Computed values

the monoclinic Sc4Pd2In5(10-1) surface (space group P2/m, No. 10) was studied in r2SCAN, where its work function Φ equals 4.48 eV.
Within r2SCAN, cubic Ti2NbSn (space group Fm-3m, No. 225) is found to have a median-to-maximum ratio of the plasma frequencies along the three principal axes of 1, an α_sol (flat surface) of 44 %, a daylight transmittance at a film thickness of 10 nm of 19 %, a Q_LSP (−ε′/ε″) at 633 nm of 0.00, an optical reflectance for 633 nm light of 55 % and a difference in reflectivity between polarization directions at a wavelength of 633 nm of 0 points.
Within Boltzmann equation in r²SCAN+rVV10, with K's mass set to 85.5, K3AuSn4 (space group Pmmn) (temperature: 300, mass of: K, mass: 85.5) is found to have a Tr(κ_ph)/3 at T = 300 K from the phonon Boltzmann equation at the r2SCAN level, with one atomic species assigned a different mass of 0.50 W m-1 K-1, a r2SCAN Boltzmann-transport lattice thermal conductivity κ_l along the best-conducting direction at 300 K after mass substitution on one element of 0.78 W m-1 K-1, a κ_lat along the lowest-conductivity axis (T = 300 K, BTE, r²SCAN, mass of one atomic species changed) of 0.34 W m-1 K-1, a lattice thermal conductivity anisotropy κ_max/κ_min at 300 K with one element's mass changed (BTE, r2SCAN) of 2.32, an isotopically pure average lattice thermal conductivity at 300 K (r2SCAN, BTE, one element's mass changed) of 0.50 W m-1 K-1 and a mean fractional linewidth ⟨Γ/ω⟩ at T = 300 K from the phonon BTE (r2SCAN, one element assigned a different mass) of 5.14 %.
Within r2SCAN, monoclinic Al3BN4 (space group Cm, No. 8) is found to have a theoretical density of 3.31 g/cm^3, an energy relative to competing phases of 261 meV per atom and an atomisation energy per atom of 5.82 eV atom⁻¹.
Within r2SCAN, tetragonal Zr2Au2In (space group P4/mbm, No. 127) is found to have a V/N of 20.6 Å³/atom.
Within r2SCAN, monoclinic Bi4As3S (space group Pm, No. 6) is found to have a mean interband contribution to Im ε between 800 and 2500 nm of 39.1, an average C_abs/V of a small sphere in water (λ = 700–1350 nm) of 2.5 μm² per μm³ and an average C_abs/V of a small sphere in water (λ = 400–700 nm) of 6.6 μm² per μm³.
When ZnS (F-43m) is measured, the thermal conductivity is 27 W/(m K) (300 K). zinc-blende ZnS (space group F-43m) (temperature: 300) was studied in PBEsol, where its largest principal value of the PBEsol BTE lattice thermal conductivity tensor at 300 K equals 40.90 W m-1 K-1, its average lattice thermal conductivity of the isotopically pure crystal at 300 K (BTE, PBEsol) equals 47.29 W m-1 K-1, its four-phonon scattering fraction for heat-carrying phonons at 300 K (BTE, PBEsol) equals 26.4 %, its mean free path at which the normalised cumulative κ_ph reaches 0.5 at 300 K in PBEsol BTE calculations equals 368.0 nm, its a-axis lattice thermal conductivity at 300 K (BTE, PBEsol) equals 40.90 W m-1 K-1 and its b-axis lattice thermal conductivity κ_lat at 300 K (PBEsol, phonon BTE) equals 40.90 W m-1 K-1.
Within HSE06+D3, Sb4Se3S3 (space group Pmc21) is found to have a ΔE_f of -0.29 eV atom⁻¹.